Crystal, Symmetry, Case, experiment, Method, Remark, Result
CrB-type NbB, Cmcm, -, -, r²SCAN, -, DOS within ~0.2 eV of E_F 0.226 states/eV per atom; avg. Fermi velocity v_F 6.144 10⁵ m/s
MoW2Si6, -, "(001) slab, about 10 Å thick ({100} on the underlying tetragonal axes), with Nb for the outermost W", -, PBE, -, DOS within ~0.2 eV of E_F 0.491 states/eV per atom
rutile ruthenia, -, "(100) surface, 4.5 Å film", -, AM05, -, DOS within ~0.2 eV of E_F 0.935 states/eV per atom
Al3Ag, No. 187, -, -, LDA, -, DOS within ~0.2 eV of E_F 0.370 states/eV per atom
tetragonal tungsten silicide, -, "(001) surface, 11.7 Å film", -, PW91, -, DOS within ~0.2 eV of E_F 0.500 states/eV per atom
TiSi, Cmmm, "(010) surface, 10.5 Å film", -, PBEsol, -, DOS within ~0.2 eV of E_F 0.708 states/eV per atom
Mo4V, No. 69, -, -, vdW-DF-cx, -, DOS within ~0.2 eV of E_F 0.553 states/eV per atom
orthorhombic manganese monophosphide, -, -, "ordered moment = 1.29 μB (for Mn, roughly, in the ferromagnetic phase)", PBEsol, -, DOS within ~0.2 eV of E_F 0.542 states/eV per atom; spin polarization near E_F -46.47 %; highest spin magnetic moment among all atomic sites 1.463 μB
Ti4CS, No. 119, "(100) surface, 4.5 Å film", -, PBEsol, -, DOS within ~0.2 eV of E_F 0.795 states/eV per atom
Mo2Nb, No. 164, "(0001) surface, 14.0 Å film", -, PW91, -, DOS within ~0.2 eV of E_F 0.819 states/eV per atom
Zintl phase sodium thallide, -, -, -, AM05, -, DOS within ~0.2 eV of E_F 0.328 states/eV per atom; avg. Fermi velocity v_F 7.163 10⁵ m/s
NiAl, Pmmn, "(001) surface, 10.2 Å film", -, PBE, -, DOS within ~0.2 eV of E_F 0.588 states/eV per atom
MoCo2B4, Immm, -, -, PW91, -, DOS within ~0.2 eV of E_F 0.276 states/eV per atom
CoWP, Pnma, "(100) surface, 11.6 Å film", -, PBE, -, DOS within ~0.2 eV of E_F 0.787 states/eV per atom
Zn2AuMn, No. 123, "(110) surface, 5.9 Å film", -, PBEsol, -, DOS within ~0.2 eV of E_F 0.639 states/eV per atom; spin polarization near E_F -21.09 %; highest spin magnetic moment among all atomic sites 3.380 μB
NbHfSe4, No. 10, "2D form, 2 layers", -, LDA, doubtful, DOS within ~0.2 eV of E_F 0.466 states/eV per atom
NbTa2CN2, No. 38, -, -, r²SCAN, -, DOS within ~0.2 eV of E_F 0.218 states/eV per atom
nickel monosilicide (NiSi), -, "(001) slab, about 11 Å thick, with Pt for the outermost Ni", -, revPBE, -, DOS within ~0.2 eV of E_F 0.367 states/eV per atom
B2 cobalt monoaluminide, No. 221, "(110) surface, 9.9 Å film", -, LDA, -, DOS within ~0.2 eV of E_F 0.555 states/eV per atom
In2BPSb2, No. 156, "(11-20) surface, 6.3 Å film", -, PBE, -, DOS within ~0.2 eV of E_F 0.246 states/eV per atom
cupric telluride (CuTe), No. 225, "(110) surface, 9.5 Å film", -, r²SCAN, -, DOS within ~0.2 eV of E_F 0.446 states/eV per atom
LuB2, -, "(11-20) film, about 10 Å thick, with Sc for the outermost Lu", -, PBEsol, -, DOS within ~0.2 eV of E_F 0.459 states/eV per atom
Ti2ZrO, No. 65, "(100) surface, 4.7 Å film", -, PBE, -, DOS within ~0.2 eV of E_F 1.344 states/eV per atom
WMo2, Fmmm, "(100) surface, 6.3 Å film", -, r²SCAN, -, DOS within ~0.2 eV of E_F 1.119 states/eV per atom
ordered CdS0.5Se0.5, No. 129, -, -, PBEsol, -, DOS within ~0.2 eV of E_F 0.149 states/eV per atom
CuNiCo, No. 44, "(010) surface, 7.2 Å film", -, PBEsol, -, DOS within ~0.2 eV of E_F 1.280 states/eV per atom; spin polarization near E_F -74.57 %; highest spin magnetic moment among all atomic sites 1.860 μB
W2NbS5Se, No. 8, "2D form, 2 layers", -, PBE+D3(BJ), -, DOS within ~0.2 eV of E_F 0.410 states/eV per atom
Al4CuRh, No. 97, "(100) surface, 12.0 Å film", -, PBEsol, -, DOS within ~0.2 eV of E_F 0.451 states/eV per atom
InCdAg, No. 69, "(110) surface, 7.0 Å film", -, LDA, doubtful, DOS within ~0.2 eV of E_F 0.464 states/eV per atom
MoTaS4, No. 8, "2D form, 2 layers", -, PBE+D3(BJ), -, DOS within ~0.2 eV of E_F 0.473 states/eV per atom
Cu3Co, No. 15, -, -, PBEsol, -, DOS within ~0.2 eV of E_F 0.756 states/eV per atom; spin polarization near E_F -53.56 %; highest spin magnetic moment among all atomic sites 1.470 μB
distrontium nitride (Sr2N), No. 166, "(11-20) surface, 9.5 Å film", -, r²SCAN, -, DOS within ~0.2 eV of E_F 0.355 states/eV per atom